First-principles data

compound & symmetry & system & experiment & functional & result \\
\hline
SnTaO4 & C2/c & - & - & r²SCAN & calculated band-gap energy 2.59 eV \\
LiHgAl3Si3O12 & P-1 & - & - & r²SCAN & atomic volume 13.0 Å³/atom \\
Cs2NaAs & P63/mmc & - & - & the study of doping limits (r²SCAN+rVV10, against HSE06's band edges) & p-type pinning energy relative to the VBM -0.07 eV; depth of the n-type pinning level below the bottom of the conduction band -0.63 eV \\
titanium oxysulfate (TiO(SO4)) & Pnma & - & - & GW (G0W0 from r²SCAN) & calculated band-gap energy 5.83 eV \\
TaSiAs & P4/nmm & - & - & vdW-DF-cx & density ρ 9.86 g/cm³; decomposition energy (negative if stable) -41 meV per atom; D(E_F) 0.25 per eV per atom \\
NaSr2Ti3ON5 & P4/nmm & - & - & r²SCAN & magnetic moment 0.00 μB per atom \\
barium metaniobate (BaNb2O6) & P4 & (001) face & - & r²SCAN & surface energy per unit area 0.76 J/m² \\
pyrochlore Ca2Ru2O7 & - & neutral O vacancy, O-rich & - & r²SCAN & formation energy E_f 1.53 eV \\
Zr5CSb3 & Pnma & - & - & r²SCAN & formation enthalpy -0.69 eV per atom \\
Ag2Hg2InV3O12(11-1) slab & Cc & - & - & r²SCAN & surface energy per unit area 0.55 J/m² \\
Li2Sr4BiAsTe2 & Pmmn & - & - & HSE & calculated band-gap energy 1.62 eV \\
K7Ga9S16 & P-1 & - & - & r²SCAN+rVV10 & density ρ 3.01 g/cm³; decomposition energy (negative if stable) 29 meV per atom; cohesive energy per atom 3.76 eV per atom \\
In3SbS6(101) slab & P21/m & - & - & r²SCAN & surface energy per unit area 0.16 J/m² \\
CoTi2Ta3O12 & Cmmm & - & - & r²SCAN & formation enthalpy -2.92 eV per atom \\
Sr23HgSi8O40 & Pmm2 & - & - & r²SCAN & formation enthalpy -3.14 eV per atom \\
normal spinel magnesium orthotitanate & Fd-3m & - & linear thermal expansion coefficient = 10.97 10⁻⁶/K (298 to 1273 K) & r²SCAN & mean linear thermal expansion coefficient at 300 K within the full quasi-harmonic approximation (r2SCAN) 7.3 ppm/°C; proportion of the positive part of the thermal expansion coefficient α at 300 K cancelled by phonons with Grüneisen parameter γ < 0, from the r2SCAN functional 0.00 % \\
LaLuS3 & Pnma & - & - & HSE & calculated minimum vertical gap between the valence and conduction bands 3.41 eV; calculated E_g (with SOC) 3.31 eV \\
Ta2Ru3Cd2(001) slab & I4/mmm & - & - & r²SCAN & vacuum work function 3.25 eV \\
LaB2C(0001) slab & R-3m & - & - & GGA-PBEsol & vacuum work function 2.19 eV \\
Rb2PdH4 & P42/mnm & - & volume = 20.60 Å³/atom (diffraction) & r²SCAN & atomic volume 21.1 Å³/atom \\
Ta2Co2GeSi(112) slab & P-4m2 & no spin & - & r²SCAN & surface energy per unit area 2.92 J/m² \\
Mg3In2AlP3Se2S & Pmc21 & - & - & HSE06 with spin-orbit coupling where it matters, averaged at 300 K, over all directions & avg. m_h* at the HSE06 level 0.55 mₑ \\
La2MnTiO6 & P21/c & - & - & r²SCAN+U & atomic volume 12.8 Å³/atom \\
LiLu2BiO6 & P21/c & - & - & r²SCAN & bulk modulus 84 GPa \\
rock-salt titanium monocarbide(100) slab & Fm-3m & sites: 1 & - & RPA, on RPBE's structures & hydrogen adsorption energy in the random phase approximation -0.36 eV \\
Ba9Hg2Se9 & I4/mmm & - & - & r²SCAN+rVV10 & elastic shear modulus 18 GPa; modulus of elasticity in tension 47 GPa \\
Ga4Hf3O12 & C2/m & - & - & r²SCAN & bulk modulus 179 GPa \\
AlSiCN & P3m1 & - & - & r²SCAN+rVV10 & elastic shear modulus 161 GPa; modulus of elasticity in tension 388 GPa \\
GeTe & Pca21 & - & GeTe (R3m): shear modulus = 23.4 GPa (ultrasonic pulse-echo time of flight); GeTe (rhombohedral, R3m): Young's modulus = 58.5 GPa (ceramic, 300 K, derived from ultrasonic sound velocities) & r²SCAN+D4 & elastic shear modulus 9 GPa; modulus of elasticity in tension 23 GPa \\
SrCa4O5 & I4/m & - & - & r²SCAN & self-trapped hole (STH) binding energy 0.38 eV; self-trapped hole (STH) level above E_v 1.12 eV \\
Ge(SO4)2 & P21/c & - & - & HSE & atomic volume 11.6 Å³/atom \\
α-bismuth(III) telluride(0001) slab & - & - & - & r²SCAN+D4 & surface energy per unit area 0.12 J/m² \\